Computed values

[rev-vdW-DF2] NiTeSe (#156), point defect Co_Ni, 1 in 9: substitution energy E_sub = -0.02 eV
[GGA-PBEsol] NiPt₂Fe (#123), neutral point defect Pt_Fe, 32-atom cell: average DOS within approximately ±0.4 eV of the Fermi level = 0.954 states/eV per atom, DOS spin polarization near EF = -36.85 %, total spin magnetic moment of the cell = 33.61 μ_B, maximum atom-resolved spin moment = 3.161 μ_B
[vdW-DF-C09] Zn₂CuNi (#47), (110) surface plane, 8.4 Å film: work function φ = 4.47 eV
[LAK] pyrolusite (MnO₂), neutral point defect V_Mn, 24-atom cell, O-rich (remark: doubtful: it includes the strain energy of another functional's geometry): formation enthalpy = 5.21 eV
[LAK] Al₂InN₂P (#156), neutral point defect V_N (next to 3 Al and 1 In), 24-atom cell: average DOS within approximately ±0.4 eV of the Fermi level = 0.123 states/eV per atom
[revPBE] SiS₂ (#205): V/N = 16.4 Å³ per atom [experiment: SiS2 (I-42d): volume = 21.34 Å³/atom (diffraction)]
[LDA] TaSSe (#186), isolated sheet, 3 layers: average DOS within approximately ±0.2 eV of the Fermi level = 0.808 states/eV per atom
[SevenNet-l3i5+D3(BJ) (machine-learned potential)] InLiBr₂I₂ (#10), point defect Sn_In, 1 in 4: substitution energy E_sub = 0.48 eV
[PET-OMat-S+D3(BJ) (machine-learned potential)] ordered In₀.₅Al₀.₅Se₀.₅Te₀.₅ (#6): Voigt–Reuss–Hill shear modulus = 14.89 GPa, modulus of elasticity (Hill average) = 37.76 GPa, highest zone-center phonon frequency of the computed cell = 341.4 cm⁻¹, VRH Poisson's ratio = 0.268
[GGA-PBE] Ti₂CN (#123), point defect Sn_Ti (next to 4 C and 2 N), 1 in 16: substitution energy E_sub = 6.63 eV
[HSEsol] Ga₂InAs₃ (#44), (100) surface plane, 8.2 Å film: computed minimum vertical band gap = 1.744 eV
[MS2] wurtzite AlSb (P63mc), (10-10) surface, 11.3 Å film: ionization energy = 5.09 eV [experiment: AlSb (F-43m): ionisation energy = 5.2 eV]